First-principles data

Q: What does HSE06+D3 give for C₂H₆Cd (P2₁/c, no. 14) (at 1 GPa)?
A: The mean atomic volume is 9.8 Å^3/atom.
Measurements on C2H6Cd (P21/c) at ambient pressure find a volume of 11.16 Å³/atom (150 K, diffraction).

Q: What does PBEsol give for IrNTe (P2₁/c, no. 14)?
A: The frequency of the lowest Γ-point optical mode (negative values denote imaginary frequencies) is 110.6 cm⁻¹.

Q: What does r²SCAN-L give for Ti₃NbCoAl₅ (P4mm, no. 99) (uniaxial strain ε = -1% along [001])?
A: The electronic DOS in a window of about ±0.2 eV centered on the Fermi energy is 0.732 states/eV per atom.

Q: What does PBEsol give for Ir6CoNi (C2/m) (spins parallel)?
A: The electronic DOS in a window of about ±0.4 eV centered on the Fermi energy is 1.184 states/eV per atom, the spin polarization near EF is -1.32 % and the highest spin moment of any atom is 0.958 Bohr magnetons.

Task: estimate the MACE-MPA-0 (machine-learned potential) result for MgAl2PbO6 (R3).
Answer: mean atomic volume 10.4 Å^3/atom

Q: What does r2SCAN give for Pt4Rh (I4/m)?
A: The electronic DOS in a window of about ±0.2 eV centered on the Fermi energy is 1.801 states/eV per atom.

Q: What does PBEsol give for silver bismuth sulphide (R3m, no. 160)?
A: The E_form is -0.12 eV atom⁻¹.
Experimentally, AgBiS2 (phase not stated) has a formation enthalpy of -118.6 kJ/mol (298 K, EMF).

Q: What does PET-OMat-S (machine-learned potential) give for Mo₃IrN (Pm3̄m, no. 221) (remark: without LO-TO splitting)?
A: The ω_max(Γ) is 630 cm⁻¹.

Q: What does HISS give for LaMo₂SiGeC (P4mm, no. 99)?
A: The mean atomic volume is 16.3 Å^3/atom.

Task: estimate the r2SCAN result for Mo₃GaC₂ (P6₃/mmc, no. 194).
Answer: E_form -0.06 eV atom⁻¹

Q: What does MACE-MPA-0 (machine-learned potential) give for Mg₂La₂Sb₂As (I4/mmm, no. 139) (remark: without LO-TO splitting)?
A: The ω_max(Γ) is 448 cm⁻¹.

Q: What does PBEsol give for Cu5NiAl6 (Cmmm)?
A: The E_form is -0.27 eV atom⁻¹.